With DFT (r2SCAN), we obtain for α-cristobalite GeO2 in P41212, tetragonal a formation enthalpy of -1.77 eV atom⁻¹. In the lab, GeO2 (phase not stated) shows a formation enthalpy of -580 kJ/mol (298 K). With SevenNet-l3i5+D3(BJ) (machine-learned potential), we obtain for Cd2Zn3S5 in R3m, rhombohedral a formation enthalpy of -0.77 eV atom⁻¹. Calculations on GeSiO4 in P-6m2 with SevenNet-0+D3(BJ) (machine-learned potential) yield a formation enthalpy of -2.18 eV atom⁻¹. With PBE+D3, we obtain for CdZn3S2Te2 in P-4m2, tetragonal (+1.6% biaxial strain parallel to (001)) a calculated VBM–CBM gap of 0.96 eV. With PET-OMat-S (machine-learned potential), we obtain for Ga5AlP3As3 in Cm, monoclinic a wavenumber of the lowest-lying optical phonon at the Brillouin zone centre (negative if imaginary) of 65.86 cm-1. With hybrid DFT (HSE06), we obtain for KLiS2 in P63/mmc, hexagonal a calculated minimum direct band gap of 1.964 eV. With HSE06@PBE, we obtain for MgZnAl4O8 in F-43m, cubic (+3.6% biaxial strain parallel to (001)) a calculated minimum direct band gap of 5.816 eV. Calculations on BaSr2Sb2 in Cmc21, orthorhombic with HSE06@PBE yield a calculated minimum direct band gap of 1.141 eV. With MACE-MPA-0 (machine-learned potential), we obtain for LiCrS2 in C2/m (+0.8% biaxial strain in the (001) plane) a mean atomic volume of 16.2 Å³/atom. When unstrained LiCrS2 (P-3m1) is measured, the volume is 15.57 Å³/atom (diffraction). Calculations on HfZrO4 in P-4m2, tetragonal (+2% uniaxial deformation along [100]) with GW (G0W0 from PBE) yield a calculated minimum direct band gap of 5.824 eV. Calculations on Cs2S in P63/mmc, hexagonal with DFT-PBE yield a mean atomic volume of 40.0 Å³/atom. As measured, Cs2S (Pnma) has a volume of 39.93 Å³/atom (diffraction). Calculations on BaCuTeF in P4/nmm, tetragonal with DFT-PBEsol yield a mean atomic volume of 22.0 Å³/atom. With DFT-PBE, we obtain for TaNbO5 in Cmcm, orthorhombic (pressure: 4 GPa) a maximum distance from Ta to its first-shell neighbors of 1.958 Å and a relative change in volume ΔV/V0 of -4.377 %. With MACE-MPA-0 (machine-learned potential), we obtain for Cs2AuBiI6 in P4/mmm, tetragonal a G_VRH of 7.04 GPa, an E_Hill of 18.26 GPa, an elastic modulus C11 of 43.52 GPa, an elastic modulus C12 of 10.63 GPa, an elastic modulus C13 of 8.93 GPa and an elastic modulus C33 of 13.29 GPa. With WC, we obtain for Au2O3Cl in R-3m (remark: doubtful) an electronic DOS in a window of about ±0.4 eV centered on the Fermi energy of 0.846 states/eV per atom. Calculations on Cu2CdZnO4 in Pm, monoclinic with DFT-PBEsol yield a formation enthalpy of -0.79 eV atom⁻¹.